First-principles data

| Compound | Space group | System | experimental value | Functional | Remark | Result |
|---|---|---|---|---|---|---|
| Rb2PdSeS | #12 | - | - | r2SCAN+D3(BJ) | doubtful: it includes the strain energy of another functional's geometry | formation energy per atom -1.1 eV atom⁻¹ |
| WN | Fm-3m | - | WN (P-6m2): volume = 10.23 Å³/atom (diffraction) | DFT (r2SCAN) | - | average volume per atom 10 A^3/atom |
| Sn2Ge5C | #160 | - | - | PET-MAD-S 1.6 (machine-learned potential) | - | elastic stiffness c44 3.20 GPa; Poisson's ratio ν_H in the Hill approximation 0.364 |
| Ba3In4O9 | #148 | - | - | DFT (r2SCAN) | without LO-TO splitting | highest optical phonon frequency at Γ 684 1/cm |
| AlBAs2 | P-4m2 | -0.8% uniaxial strain along [001] | - | MS2 | - | average volume per atom 18 A^3/atom |
| Si4C3Ge | #25 | at 6 gigapascals | - | DFT (r2SCAN) | - | average volume per atom 12 A^3/atom |
| Cs2ZrBr5Cl | #8 | - | - | PET-OMAD-S (machine-learned potential) | - | average volume per atom 34 A^3/atom |
| Au2ScBO4 | #82 | - | - | DFT (PBEsol) | - | frequency of the lowest Γ-point optical mode (negative values denote imaginary frequencies) -109.4 1/cm |
| Ta2V2WMo | P4mm | on the lattice of Ta2V2WCr | - | PET-OMat-S (machine-learned potential) | without LO-TO splitting | highest optical phonon frequency at Γ 299 1/cm |
| CsRbSrTe2O8 | #160 | - | - | hybrid DFT (HSE06) | - | calculated direct gap E_g,dir 4.665 eV |
| Mn2FeGa | P4/mmm | - | - | hybrid DFT (HSE06) | doubtful: it relaxed to a cell whose proportions differ from the given one's by over 8% | B_0 87 GPa |
| Al3P2As | #21 | at 3 gigapascals | - | hybrid DFT (HSE06) | - | calculated direct gap E_g,dir 2.123 eV |
| Zn4SSeTe2 | Cm | -1.5% uniaxial strain along [010] | - | hybrid DFT (HSE06) | - | frequency of the lowest Γ-point optical mode (negative values denote imaginary frequencies) 50.64 1/cm |
| BaScSiF | P4/nmm | +0.75% biaxial strain in the (100) plane | - | DFT (r2SCAN) | - | calculated direct gap E_g,dir 0.857 eV |
| NaSbSe2 | R-3m | -0.75% biaxial strain in the (11-20) plane | - | PBEsol+D3(BJ) | - | strain energy 0.787 meV atom⁻¹; average of the two in-plane principal stresses (tension taken as positive) -0.691 GPa |
| Mg4SbPN6 | #8 | - | - | optPBE-vdW | - | average volume per atom 13 A^3/atom |
| HfTiMoAg | #99 | - | - | PET-OMat-S (machine-learned potential) | - | frequency of the lowest Γ-point optical mode (negative values denote imaginary frequencies) 93.67 1/cm |
| YSc3In2N6 | #10 | - | - | hybrid DFT (HSE06) | - | a-axis length 5.673 Å; unit-cell edge length b 3.261 Å; c 7.944 Å; D_calc 6.073 g cm⁻³; average nearest-neighbor distance 2.276 Å; conventional unit cell angle β 90.19 ° |
| ZnHOF | #160 | R3m before relaxation | - | hybrid DFT (HSE06) | doubtful: it includes the strain energy of another functional's geometry | formation energy per atom -1.7 eV atom⁻¹ |
| In2GeS | I-42d | - | - | DFT (r2SCAN) | - | CBM effective mass 0.03 mₑ |
| Rb4H2O2BrCl | #6 | - | - | DFT (r2SCAN) | - | static k value 6 |
| RbTl2NbSe4 | #121 | - | - | DFT (PBEsol) | - | calculated bandgap 1.8 eV |
| AgCuIn | #107 | -1.5% (100) biaxial strain | - | DFT (PBEsol) | without LO-TO splitting | highest optical phonon frequency at Γ 169 1/cm |
| Sc4RuIr3 | #139 | - | - | DFT (r2SCAN) | - | resistivity ρ at 300 K 3 μΩ cm |
| LiVOsSi | #216 | - | - | hybrid DFT (HSE06) | - | calculated bandgap 0.9 eV |
| B2NP | #122 | at 6 gigapascals | - | DFT (r2SCAN) | - | average volume per atom 8 A^3/atom |
| Y3OsZn2 | #123 | - | - | PET-OMat-S (machine-learned potential) | - | B_0 71 GPa |
| Ba2LaSbO6 | #225 | - | - | DFT (PBEsol) | - | calculated direct gap E_g,dir 4.169 eV |
| BaOCl | #12 | - | - | HSE06+D3 | - | calculated bandgap 4.5 eV |
| Mg3Co4Si4 | #217 | - | - | hybrid DFT (HSE06) | doubtful: it includes the strain energy of another functional's geometry | formation energy per atom -0.2 eV atom⁻¹ |
| In4AlPAs4 | #44 | - | - | PET-OMat-S (machine-learned potential) | - | average volume per atom 28 A^3/atom |
| LaCu2SiAs | #107 | - | - | PET-OMAD-S (machine-learned potential) | - | average volume per atom 17 A^3/atom |